- Pt2STe [R3m], ultrathin sheet, N = 2 layers: PBE+D3(BJ) mean density of states in a window of roughly ±0.2 eV centred on EF 0.519 states/eV per atom
- Sc2AlN3 [C2/m], (001) face, 17.7 Å thick layer: DFT (r2SCAN) γ_surf 2.17 J/m2
- NbW2MoSe8 [P-6m2], bismuth substituting for tungsten (BiW), 25% Bi doping: r²SCAN+D3(BJ) mean density of states in a window of roughly ±0.4 eV centred on EF 0.294 states/eV per atom
- Sn3Si5Ge4 [P31m]: GFN1-xTB (tight binding) bulk modulus B0 68 GPa
- GeSi5 [Cm], phosphorus substituting for silicon (PSi) (site 1 of 10), 1 out of 30: LAK (remark: doubtful: it includes the strain energy of another functional's geometry) ΔE_sub 0.40 eV
- gold [Im-3m], (110) face, 11.5 Å thick layer: WC (remark: doubtful: it includes the strain energy of another functional's geometry) γ_surf 1.02 J/m2 [experiment: Au (fcc, Fm-3m): mean surface energy = 1.4 J/m² (solid surface tension)]
- rutile ruthenium dioxide, (001) face, 7.7 Å thick layer: DFT (r2SCAN) mean nearest-neighbor separation 1.885 angstrom, film thickness t from the outermost nuclear positions 6.058 angstrom, minimum interatomic distance 1.833 angstrom
- cadmium tin arsenide [R-3m]: TPSS mean density of states in a window of roughly ±0.4 eV centred on EF 0.513 states/eV per atom
- LaCu2Ge2 [I4/mmm], (100) face, 8.5 Å thick layer: rev-vdW-DF2 (remark: doubtful: it includes the strain energy of another functional's geometry) γ_surf 1.46 J/m2
- Cd2Zn2S3Se [P3m1], gold substituting for cadmium (AuCd) (next to 1 S and 3 Se), 1 out of 8: DFT (PBEsol) (remark: doubtful: the moment doesn't fit the electron count, so bands are partly filled on this k-mesh) net μ_spin per cell 0.556 μB, highest spin magnetic moment among all atomic sites 0.104 μB
- AgAuY2O4 [P-6m2], Sn substituting for Y, 1 in 8: PET-MAD-S 1.6 (machine-learned potential) ΔE_sub 6.15 eV
- AlBNSb [P3m1], (11-20) face, 5.1 Å thick layer: vdW-DF-cx ionization energy 4.59 eV
- GaAl3AsSb3 [R3m], (11-20) face, 4.3 Å thick layer: r²SCAN+rVV10 (remark: doubtful: it includes the strain energy of another functional's geometry) γ_surf 0.61 J/m2
- HfZrS3Se, ultrathin sheet: DFT-LDA a-axis length 3.618 angstrom, b 6.252 angstrom, vertical height h between the lowest and highest atoms 3.040 angstrom
- Ru2Si [Pnma], (001) face, 11.1 Å thick layer: DFT (PBEsol) γ_surf 2.69 J/m2
- In2GaP3 [Imm2], (100) face, 8.1 Å thick layer: HSE06@PBE ionization energy 5.67 eV
- Y2BiO2 [I4/mmm], (101) surface, 3.7 Å film: DFT (PBEsol) mean density of states in a window of roughly ±0.2 eV centred on EF 0.343 states/eV per atom
- InTe [Fm-3m]: DFT (PBE) mean density of states in a window of roughly ±0.4 eV centred on EF 0.423 states/eV per atom
- Mo2SeSTe2, ultrathin sheet: LDA (VWN) harmonic average of the effective mass of holes over crystal directions 2.360 m₀
- Co3NiO6 [R3]: DFT (PBE) formation energy from the elements -0.97 eV atom⁻¹
- L12 Au3Li, (111) face, 11.5 Å thick layer: PW91 (remark: doubtful) mean density of states in a window of roughly ±0.2 eV centred on EF 0.403 states/eV per atom
- HgZn7S8 [Pm]: SevenNet-l3i5 (machine-learned potential) bulk modulus B0 65 GPa
- iron monoboride [Cmcm]: DFT (PBE) mean density of states in a window of roughly ±0.2 eV centred on EF 0.775 states/eV per atom, avg. Fermi velocity vF 2.822 10⁵ m/s, spin polarization P close to the Fermi level -44.19 %, highest spin magnetic moment among all atomic sites 1.443 μB [experiment: FeB (Pnma): ordered moment = 1.1 μB (for Fe, 4 K, magnetisation)]
- L21 Co2MnGa, (110) face, 4.0 Å thick layer: DFT (PBEsol) work function 4.68 eV